{"formula": "CuCr₂Mn₂O₈", "sg": "Cmce", "xc": "PBE+U", "total magnetic moment per atom [μB/atom]": 0.85}
{"formula": "VNbMo₂O₁₀", "sg": "P4mm", "case": "strained +2.4% in shear between [001] and [100]", "xc": "DFT-PBEsol", "total magnetic moment per atom [μB/atom]": 0.02}
{"formula": "GdGaGe", "sg": "P-6m2", "xc": "DFT-PBE", "total magnetic moment per atom [μB/atom]": 2.33}
{"formula": "CoNiSi", "sg": "F-43m", "xc": "DFT-HSE06", "total magnetic moment per atom [μB/atom]": 0.75}
{"formula": "LiMnAs", "sg": "P4/nmm", "case": "+0.5% isotropic strain within the (001) plane", "xc": "rSCAN", "total magnetic moment per atom [μB/atom]": 0.00}
{"formula": "NiPS₃", "sg": "C2/m", "case": "+3% equibiaxial strain in (001), other strain components zero", "xc": "PBE+D3(BJ)", "total magnetic moment per atom [μB/atom]": 0.00}
{"formula": "Ce₂NiZrO₆", "sg": "Fm-3m", "xc": "LDA+U", "total magnetic moment per atom [μB/atom]": 0.40}
{"formula": "Li3Mn2Zn3", "sg": "P4mm", "xc": "DFT-PBEsol", "total magnetic moment per atom [μB/atom]": 0.90}
{"formula": "VTe₂", "case": "sheet, uniaxially strained in-plane by +2.25%, normal to a shortest lattice vector", "xc": "DFT (LDA)", "total magnetic moment per atom [μB/atom]": 0.21}
{"formula": "CoPd", "sg": "P-6m2", "case": "+2.4% uniaxial strain along [11-20], other dimensions held", "xc": "DFT-PBEsol", "total magnetic moment per atom [μB/atom]": 1.12, "measured": "unstrained CoPd (alloy, Fm-3m): saturation moment per atom 1.165 μB (magnetic induction)"}
{"formula": "CuCrS2", "sg": "R3m", "case": "+3% biaxial strain in the (0001) plane", "xc": "LAK", "total magnetic moment per atom [μB/atom]": 0.75}
{"formula": "EuPbSeTe", "sg": "R3m", "case": "+0.75% isotropic strain within the (0001) plane", "xc": "DFT-PBEsol", "total magnetic moment per atom [μB/atom]": 1.75}
{"formula": "FeCuMn₄O₈", "sg": "F-43m", "xc": "DFT-PBEsol", "total magnetic moment per atom [μB/atom]": 0.50}
{"formula": "MgCuZnO₃", "sg": "P3m1", "case": "in the MgCdZnO₃ lattice", "xc": "DFT-PBEsol", "total magnetic moment per atom [μB/atom]": 0.12}
{"formula": "Ba₃Nb₂CrO₉", "sg": "P-3m1", "xc": "PBE+U", "total magnetic moment per atom [μB/atom]": 0.13}
{"formula": "Fe₃Pt₂Ni₇", "sg": "Pmmm", "case": "in the Fe₃Co₂Ni₇ lattice", "xc": "DFT-PBE", "total magnetic moment per atom [μB/atom]": 1.13}
{"formula": "SrMgNi4O8", "sg": "I-4m2", "case": "spins alternating (110) planes", "xc": "PBEsol+U", "total magnetic moment per atom [μB/atom]": 0.00}
{"formula": "ZnFeO2", "sg": "P4/mmm", "xc": "DFT-r2SCAN", "total magnetic moment per atom [μB/atom]": 0.87}
{"formula": "Sb₂FeAlO₆", "sg": "C2/m", "xc": "DFT-HSE06", "remark": "doubtful", "total magnetic moment per atom [μB/atom]": 0.19}
{"formula": "K₂CuCl₄", "sg": "P4/mmm", "case": "in the K₂PdCl₄ lattice", "xc": "DFT-r2SCAN", "total magnetic moment per atom [μB/atom]": 0.14}
{"formula": "CrF₂", "sg": "P2₁/c", "case": "+1.2% isotropic strain within the (100) plane", "xc": "r²SCAN0", "total magnetic moment per atom [μB/atom]": 1.33}
{"formula": "SrCaTiMnO6", "sg": "Pmmm", "case": "+1.5% biaxial strain in the (001) plane", "xc": "PBE+U", "total magnetic moment per atom [μB/atom]": 0.32}
{"formula": "Mg₂Cu₃O₅", "sg": "I-4m2", "xc": "DFT-PBE", "total magnetic moment per atom [μB/atom]": 0.00}
{"formula": "Sr₆V₅O₁₅", "sg": "P1", "xc": "PBE+U", "total magnetic moment per atom [μB/atom]": 0.27}
{"formula": "PbVNSb", "sg": "P3m1", "xc": "DFT-PBEsol", "total magnetic moment per atom [μB/atom]": 0.30}
{"formula": "W₆CoCu", "sg": "Pm-3", "xc": "DFT-PBEsol", "total magnetic moment per atom [μB/atom]": 0.15}
{"formula": "Ni", "xc": "r²SCAN+rVV10", "total magnetic moment per atom [μB/atom]": 0.72, "measured": "saturation moment per atom 0.604 μB (fcc)"}
{"formula": "MnTe", "sg": "Fm-3m", "case": "spins alternating (111) planes", "xc": "PW91", "total magnetic moment per atom [μB/atom]": 0.00}
{"formula": "WV3O8", "sg": "Pmmm", "xc": "DFT-PBE", "total magnetic moment per atom [μB/atom]": 0.35}
{"formula": "LaMn₂Ge₂", "sg": "I4/mmm", "case": "-1.5% isotropic strain within the (001) plane", "xc": "DFT-PBEsol", "total magnetic moment per atom [μB/atom]": 0.83, "measured": "LaMn2Ge2 (I4/mmm): net moment 0.624 μB/atom (roughly, the net moment of a noncollinear order, at 10 K, by SQUID magnetometry, on a single crystal)"}
{"formula": "LaMnCu", "sg": "Imma", "xc": "LDA (VWN)", "remark": "not the ground state", "total magnetic moment per atom [μB/atom]": 0.85}
{"formula": "V3WS8", "sg": "Imm2", "case": "on the lattice of Mo3WS8", "xc": "DFT (LDA)", "total magnetic moment per atom [μB/atom]": 0.09}